crystal; symmetry; system; expt.; theory; remark; top zone-centre optical mode [cm⁻¹]
monoclinic CuLi5O4; C2/m; -; -; r²SCAN; without LO-TO splitting; 652
monoclinic ordered Ba2PCl0.5Br0.5; P2/m; -; -; r²SCAN+D4; without LO-TO splitting; 237
cubic La3ZnO; Pm-3m; -; -; PBEsol; without LO-TO splitting; 388
HfZrBi2S2; Imm2; -; -; PBEsol; without LO-TO splitting; 295
monoclinic ZnNaKS2; C2/c; -; -; HSE06; without LO-TO splitting; 326
NiAu2CuSn2; Immm; +1.5% uniaxial strain along [001]; -; PBEsol; without LO-TO splitting; 190
monoclinic Nb4CN3; Pm; -; -; MACE-MPA-0 (machine-learned potential); without LO-TO splitting; 640
MgHg5ZnTe7; R3m; -; -; PBEsol; without LO-TO splitting; 257
trigonal GaZnAu2Pb; P3m1; -; -; PET-MAD-S 1.6 (machine-learned potential); "doubtful: it relaxed to a cell whose proportions differ from the given one's by over 8%; without LO-TO splitting"; 162
Nb4AuSiC2; P-6m2; -; -; PBEsol; without LO-TO splitting; 640
RuPt2Al4; R-3m; +2% uniaxial strain along [0001]; -; PET-OMAD-S (machine-learned potential); without LO-TO splitting; 344
Mg4ZnTe5; R3m; -; -; r²SCAN; without LO-TO splitting; 287
trigonal Cd2OS; P3m1; at a pressure of 0.5 GPa; -; optPBE-vdW; without LO-TO splitting; 396
orthorhombic barium dioxide; Cmcm; -; BaO2 (I4/mmm): highest zone-centre phonon 843 cm⁻¹ (powder, Raman); r²SCAN; without LO-TO splitting; 885
monoclinic Y2O3; C2/m; -; Y2O3 (Ia-3): highest zone-centre phonon 592 cm⁻¹ (powder, Raman); r²SCAN; without LO-TO splitting; 612
tetragonal Pd4Au; I4/mmm; -; -; r²SCAN; without LO-TO splitting; 191
trigonal rubidium hexachloroplumbate(IV); P-3m1; using the Cs2PbCl6 cell parameters; -; r²SCAN; without LO-TO splitting; 265
tetragonal InKSe2; I-4m2; -; -; PBEsol; without LO-TO splitting; 226
orthorhombic ordered Hg0.5Zn0.5Se; Pmc21; -; -; r²SCAN; without LO-TO splitting; 215
orthorhombic AlHf2Si2; Immm; under biaxial strain of +1.6% in the (010) plane; -; r²SCAN; without LO-TO splitting; 456
FeCo3Mn4; Im-3m; -; -; MEAM (force field); without LO-TO splitting; 267
Ta3Pt; Pm-3n; -; -; LDA; without LO-TO splitting; 235
rhombohedral In4CdP4Se; R3m; under +3.6% shear between [1-100] and [11-20]; -; HSE06; without LO-TO splitting; 331
tetragonal Mo5V3; P4/mmm; under biaxial strain of -1% in the (001) plane; -; PBEsol; without LO-TO splitting; 308